Simulation summary

At the PET-MAD-S 1.6 (machine-learned potential) level, TaC (Cmcm, orthorhombic) (using the TaB cell parameters) (remark: without LO-TO splitting) shows an ω_max(Γ) of 520 cm⁻¹.
According to r2SCAN+rVV10, CsBeAs (P-6m2) has a volume per atom of 25.9 Å³ per atom.
According to DFT (PBEsol), Nb3AlCN (P-3m1, trigonal) (remark: without LO-TO splitting) has an ω_max(Γ) of 651 cm⁻¹.
According to HSE06 hybrid DFT, LiZr3 (P6_3/mmc, hexagonal) has a compression modulus of 72 GPa.
According to PBEsol+D3, MgCdCuInSe4 (Cm, monoclinic) (remark: doubtful: it includes the strain energy of another functional's geometry) has a ΔEf of -0.61 eV/atom.
According to DFT (PBEsol), Li2AlBSe4 (I-4, tetragonal) has a volume per atom of 20.2 Å³ per atom.
At the HSE06 hybrid DFT level, B4N2PAs (Pmm2, orthorhombic) (remark: doubtful: it includes the strain energy of another functional's geometry) shows a ΔEf of -0.11 eV/atom.
According to r2SCAN meta-GGA, antiperovskite Fe3PdN has a volume per atom of 11.4 Å³ per atom.
At the DFT-LDA level, SiGe (P3m1, trigonal) (under 4.5 GPa pressure) (remark: without LO-TO splitting) shows an ω_max(Γ) of 436 cm⁻¹. As measured, Si0.5Ge0.5 (diamond-type random alloy, Fd-3m) has a highest zone-centre phonon of 490 cm⁻¹ (film, 300 K, Raman scattering).
At the PET-OMat-S (machine-learned potential) level, YNiSi (P6_3/mmc, hexagonal) (remark: without LO-TO splitting) shows an ω_max(Γ) of 356 cm⁻¹.
According to DFT (PBEsol), CsLiSnS2 (C2/m, monoclinic) has a compression modulus of 16 GPa.
At the optB88-vdW level, HfMo5 (P4/mmm) shows a density of states within about 0.2 eV of the Fermi energy of 0.572 states/eV per atom.